Calculated properties

Compound, Space group, Case, Method, Result, observed
intermetallic Ni₃Sn, "P6₃/mmc, no. 194", uniaxially strained by -1.2% along [11̄00], r²SCAN+SOC, "density of states within about 0.2 eV of the Fermi level 0.566 states/eV per atom; energy relative to the unstrained cell 1.316 meV/atom; uniaxial stress, positive in tension -2.710 GPa", -
lanthanum nickel phosphide (LaNi₂P₂), "I4/mmm, no. 139", -, r²SCAN, "density of states within about 0.2 eV of the Fermi level 0.390 states/eV per atom; Drude plasma energy (mean over directions) 4.053 eV; Drude plasma energy (in the basal plane) 3.882 eV; Drude plasma energy (along c) 4.375 eV; resistivity times mean free path, ρλ (mean over directions) 15.40 10⁻¹⁶ Ω m²; resistivity times mean free path, ρλ (in the basal plane) 17.05 10⁻¹⁶ Ω m²", -
L10 FeNi, "P4/mmm, no. 123", "under biaxial strain of +1.5% in the (110) plane, other dimensions fixed", r²SCAN, density of states within about 0.2 eV of the Fermi level 0.654 states/eV per atom; mean Fermi velocity 4.758 10⁵ m/s; spin polarisation near the Fermi level -54.68 %; largest spin moment on one atom 3.006 μB, "unstrained FeNi (alloy, Fm-3m): ordered moment 2.6 μB (for Fe, neutron diffuse scattering)"
intermetallic LaY₃, "P6̄m2, no. 187", -, HSEsol, density of states within about 0.2 eV of the Fermi level 1.261 states/eV per atom; mean Fermi velocity 3.009 10⁵ m/s, -